Nb2Ta3Ru3 in R-3m was studied in DFT (PBE), where its volume equals 16.8 A^3/atom. Within GLLB-SC, 2H-MoTe2 in P63/mmc (+1.5% biaxial strain in the (0001) plane) is found to have a m_h* (harmonic average over directions) of 1.312 m0. Within DFT (PBE), GaNi2As in No. 31 is found to have a largest Ni–ligand distance in the first coordination shell of 2.943 Å. zinc-blende CdSe in No. 216 ((001)-plane biaxial strain: -1%) was studied in DFT (PBE), where its lowest optical phonon frequency at Γ (imaginary shown as negative) equals 158.9 1/cm. Cd4S2SeTe in R3m was studied in DFT (PBE), where its volume equals 29.5 A^3/atom. Within PET-OMAD-S (machine-learned potential), WMoN2 in No. 156 is found to have a formation energy per atom of -0.51 eV per atom. Al3GaN4 in No. 6 (+3.6% axial strain in the [100] direction) was studied in DFT (PBEsol), where its energy relative to the unstrained structure equals 13.06 meV per atom and its uniaxial stress σ (positive in tension) equals 11.04 GPa. Within DFT (PBEsol), GaInSb2 in No. 156 (-3% axial strain in the [11-20] direction) is found to have an energy relative to the unstrained structure of 5.979 meV per atom and a uniaxial stress σ (positive in tension) of -2.070 GPa. Bi2O2Te in No. 139 was studied in DFT (PBEsol), where its density equals 9.680 g/cm^3, its average nearest-neighbor distance equals 2.547 Å, its cell parameter a equals 3.964 Å, its unit-cell parameter c equals 12.61 Å and its average distance from the Te site to its 20 nearest neighbors equals 3.641 Å. Measurements on it find a = 3.98, c = 12.7 Å (tetragonal layered). Within DFT (PBE), Sb in No. 191 (at 1 gigapascals) is found to have a bulk modulus K of 61 GPa. Measurements on Sb (R-3m) at ambient pressure find a bulk modulus of 38 GPa (adiabatic, ultrasonics). Within rSCAN, TaZrSi2 in No. 6 is found to have a DOS near E_F (about ±0.4 eV) of 0.416 states/eV per atom. A sheet of ScBiSeTe2 (+2.4% uniaxial strain along the shortest lattice vector) was studied in AM05, where its CBM depth below vacuum equals 4.70 eV.